DFT results

Compound & Space group & System & lab value & Method & Calculated bandgap energy [eV] \\
\hline
orthorhombic Ba2Si (dibarium silicide) & Pnma, No. 62 & - & - & DFT-r2SCAN & 0.00 \\
cubic TiNbRh4 & F-43m, No. 216 & - & - & DFT (LDA) & 0.00 \\
3R-copper(I) aluminate & - & - & - & GW (G0W0 from PBE) & 2.99 \\
rhombohedral HfGeO4 (hafnium germanate) & R-3m, No. 166 & with the lattice vectors of HfTiO4 & - & DFT-HSE06 & 2.90 \\
orthorhombic ordered PbS0.5Se0.5 & Amm2, No. 38 & - & PbS0.5Se0.5 (alloy, Fm-3m): band gap = 0.33 eV (300 K) & HSE06@PBE & 1.25 \\
LiCO2 & P21/c & - & - & HSE06@PBE & 5.07 \\
orthorhombic ordered Ge0.5Si0.5O2 & Cmmm, No. 65 & - & - & PBEsol+U & 3.07 \\
rhombohedral GaSc3O6 & R3, No. 146 & biaxially strained by +1% in the (0001) plane & - & DFT-HSE06 & 6.00 \\